Calculated properties

* TiWN in P3m1, -3% uniaxial strain along [0001]: revPBE electronic density of states near the Fermi level (within about 0.2 eV) 0.383 states/eV per atom, Fermi velocity averaged over the Fermi surface 5.344 10⁵ m/s
* HfZrTa2S8 in P2/m: DFT (LDA) electronic density of states near the Fermi level (within about 0.4 eV) 0.330 states/eV per atom
* Ga5AlAs6 in Cm: HSE06@PBE theoretical bandgap 1.0 eV
* SnGeSi2O8 in C2, -1.2% biaxial strain in the (100) plane: MACE-MPA-0 (machine-learned potential) E_strain 0.581 meV per atom, average in-plane normal stress (+ tensile, − compressive) -0.460 GPa
* manganese diiodide, isolated sheet, +2% uniaxial strain along the shortest lattice vector: MS2 magnetization M 0.0 Bohr magnetons per atom
* W2MoO9 in Cmmm: DFT-PBE (remark: doubtful: the gap is so narrow that the bands may be inverted) directional harmonic mean hole mass ⟨1/mh*⟩⁻¹ 1.924 m_0
* Al6Se7 in P21/m: DFT-PBEsol V/N 21 A^3/atom
* GeSi3 in P3m1: DFT-PBEsol unit cell dimension a 3.871 angstrom, lattice constant c 6.393 angstrom, crystal density 3.139 g/cm³, average distance from each atom to its closest neighbor 2.371 angstrom, minimum first-shell distance around Si 2.365 angstrom, maximum distance from Si to its first-shell neighbors 2.418 angstrom
* zinc germanium dinitride in R3m, uniaxial strain ε = -2% along [0001]: DFT-PBEsol V/N 11 A^3/atom [lab value: unstrained ZnGeN2 (Pna21): volume 11.40 Å³/atom (diffraction)]
* RbH8ScN4 in P4/n: DFT-r2SCAN (remark: doubtful) directional harmonic mean hole mass ⟨1/mh*⟩⁻¹ 5.362 m_0
* ordered Sn0.5Si0.5O2 in I4_1md: SevenNet-0 (machine-learned potential) (remark: without LO-TO splitting) highest-frequency Γ mode without LO–TO splitting 828 cm-1
* PdCuIn4 in I422: DFT-PBEsol (remark: doubtful: the k-mesh, or the interpolation on it, may be too coarse) electronic density of states near the Fermi level (within about 0.2 eV) 0.386 states/eV per atom